Simulation summary

Q: What does DFT-PBEsol give for ZnZr [P4/nmm]?
A: The volume is 18.0 Å3/atom.
Experimentally, ZnZr (Pm-3m) has a volume of 18.56 Å³/atom (diffraction).

Q: What does DFT-r2SCAN give for ScTaO4 (scandium tantalate) [I-4m2] (-2.25% strain applied along the [001] axis)?
A: The energy relative to the unstrained structure is 3.145 meV per atom and the tension-positive uniaxial stress is -3.152 GPa.

Task: estimate the DFT-PBEsol result for MoPAs [Cmc21] (-2.25% biaxial strain in the (001) plane, other dimensions held).
Answer: average DOS within approximately ±0.2 eV of the Fermi level 0.158 states/eV per atom, energy relative to the unstrained structure 22.05 meV per atom and mean biaxial stress (tension positive) -10.74 GPa

Task: estimate the DFT-HSE06 result for Cd3Mg3Se2Te4 [P3m1] (+1% (0001) biaxial strain, out-of-plane dimension fixed).
Answer: calculated band gap 1.74 eV

Q: What does DFT-PBEsol give for NbTa3K4O12 [Im-3m] (remark: without LO-TO splitting)?
A: The top zone-centre optical mode is 880 cm^-1.

Q: What does DFT-PBEsol give for AgPt2S3 [P-3m1]?
A: The K0 is 76 GPa.

Task: estimate the DFT-HSE06 result for Bi2SmO4Cl [P4/mmm].
Answer: magnetization M 0.62 μB/atom

Task: estimate the PET-MAD-S 1.6 (machine-learned potential) result for Cu2AgI4 [P-42m] ((001) in-plane biaxial strain of +2.4%) (remark: without LO-TO splitting).
Answer: top zone-centre optical mode 157 cm^-1

Q: What does LDA (VWN) give for hexagonal La2O3 [P-3m1]?
A: The calculated lowest direct bandgap is 3.824 eV.
Experimentally, La2O3 (C-form, Ia-3) has an optical gap of 5.6 eV (film, onset of strong absorption, UV absorption edge).

Task: estimate the MACE-MPA-0 (machine-learned potential) result for Hg2MgS3 [Cc] (+2.4% strain applied along the [010] axis).
Answer: energy relative to the unstrained structure 2.159 meV per atom and tension-positive uniaxial stress 1.124 GPa

Q: What does DD-PBE0 give for Li4Rb2KCsTe4 [I4mm] ((001) in-plane biaxial strain of +1.5%)?
A: The calculated lowest direct bandgap is 3.715 eV.

Q: What does DFT (LDA) give for ordered In0.25Al0.75P [P3m1] (remark: without LO-TO splitting)?
A: The top zone-centre optical mode is 460 cm^-1.

Task: estimate the DFT-r2SCAN result for MoSiGe [P3212] (-0.75% biaxial strain in the (0001) plane).
Answer: lowest ω_opt(Γ) (< 0 if imaginary) 156.0 cm^-1

Task: estimate the DFT-PBEsol result for Cd4HgSe5 [I-4m2].
Answer: K0 52 GPa

Task: estimate the MACE-MPA-0 (machine-learned potential) result for ReNa3O4 [I-42m].
Answer: modulus of rigidity (Hill average) 17.24 GPa, Young's modulus (Voigt–Reuss–Hill average) 45.43 GPa, c11 105.2 GPa, c12 24.93 GPa, c13 21.41 GPa and c33 50.79 GPa

Task: estimate the DFT-HSE06 result for Zn2AuTa [Fm-3m].
Answer: lowest ω_opt(Γ) (< 0 if imaginary) 96.50 cm^-1

Task: estimate the vdW-DF2 result for Sr2Rh3Sn [R-3m].
Answer: average DOS within approximately ±0.2 eV of the Fermi level 0.630 states/eV per atom

Task: estimate the HSE12s result for CaLi2OSe [P4/mmm].
Answer: calculated lowest direct bandgap 3.936 eV

Task: estimate the vdW-DF-C09 result for 1T-PdSe2 [P-3m1] (at 4 GPa).
Answer: volume 19.1 Å3/atom
As measured, PdSe2 (Pbca) at ambient pressure has a volume of 21.20 Å³/atom (diffraction).

Task: estimate the DFT-r2SCAN result for AlGa2La2As5 [I-4m2].
Answer: crystallographic density Dx 4.728 g/cm^3, nearest-neighbor distance averaged over all atoms 2.588 Å, lattice constant a 4.226 Å, lattice parameter c 32.20 Å and average La-site bond length (4 nearest neighbors) 2.907 Å

Q: What does DFT-PBEsol give for Al3Cu2 [I4/mmm] (remark: without LO-TO splitting)?
A: The top zone-centre optical mode is 271 cm^-1.

Task: estimate the DFT-PBEsol result for Ga2SiSe [I-42d] ((100) in-plane biaxial strain of -0.5%) (remark: doubtful).
Answer: mean clamped-ion dielectric constant 13.20 and directionally averaged long-wavelength refractive index 3.633

Task: estimate the DFT-PBEsol result for Al5CuO8 [F-43m].
Answer: volume 9.2 Å3/atom

Task: estimate the DFT (LDA) result for GaAlP2 [P-4m2] (-1.6% biaxial strain in the (110) plane).
Answer: volume 19.7 Å3/atom